Simulation summary

With PBEsol, we obtain for hexagonal BaVSe3 (space group P6_3/mmc) (under biaxial strain of -1% in the (0001) plane) a magnetization M of 0.17 Bohr magnetons per atom.
Calculations on V3Mn3O8 (space group R-3m) with PBE+U yield a magnetization M of 1.43 Bohr magnetons per atom.
With PW91, we obtain for Cr3GaP (space group Pm-3m) a magnetization M of 1.22 Bohr magnetons per atom.
With PBE, we obtain for Mn2AlGa2 (space group Cmmm) a magnetization M of 1.08 Bohr magnetons per atom.
With LDA, we obtain for YFeO3 (space group R-3c) (in the YCoO3 lattice) a magnetization M of 0.20 Bohr magnetons per atom.
With PBE+U, we obtain for Li4AgFeO4 (space group Aea2) a magnetization M of 0.50 Bohr magnetons per atom.
Calculations on CeRu2Si2 (space group I4/mmm) with rSCAN yield a magnetization M of 0.10 Bohr magnetons per atom.
With PBEsol, we obtain for Fe5Co4Ni (space group P4/mmm) (+1% biaxial strain in the (001) plane, other dimensions held) a magnetization M of 2.13 Bohr magnetons per atom. As measured, unstrained Fe5Co4Ni (alloy, Im-3m) has a saturation moment per atom of 2.126 μB (300 K, VSM saturation at room temperature).
With PBEsol, we obtain for wolframite NiWO4 (ε = +3% along [100], all other strain components zero) (remark: not the ground state) a magnetization M of 0.33 Bohr magnetons per atom.
With PBE+U, we obtain for Na5MnSbO6 (space group P-31c) a magnetization M of 0.39 Bohr magnetons per atom.
Calculations on a sheet of VSe2 with rev-vdW-DF2 yield a magnetization M of 0.11 Bohr magnetons per atom.
With PBE, we obtain for SrNi9As2P3 (space group P6_3/mmc) a magnetization M of 0.00 Bohr magnetons per atom.
Calculations on Rh3Co7 (space group P3m1) (ε_biax = +2% in the (0001) plane, all other strains zero) with LDA yield a magnetization M of 1.22 Bohr magnetons per atom.
Calculations on VWO5 (space group Pmn2_1) (under biaxial strain of +2.4% in the (001) plane) with HSE06 yield a magnetization M of 0.14 Bohr magnetons per atom.
Calculations on MoVS2Se2 (space group P3m1) (ε_biax = +2.4% in the (0001) plane, all other strains zero) with LDA yield a magnetization M of 0.11 Bohr magnetons per atom.
With PBEsol, we obtain for Co (space group Fd-3m) a magnetization M of 1.70 Bohr magnetons per atom. As measured, Co (P63/mmc) has a saturation moment per atom of 1.715 μB (single crystal, Magnetic balance from -183 degC up).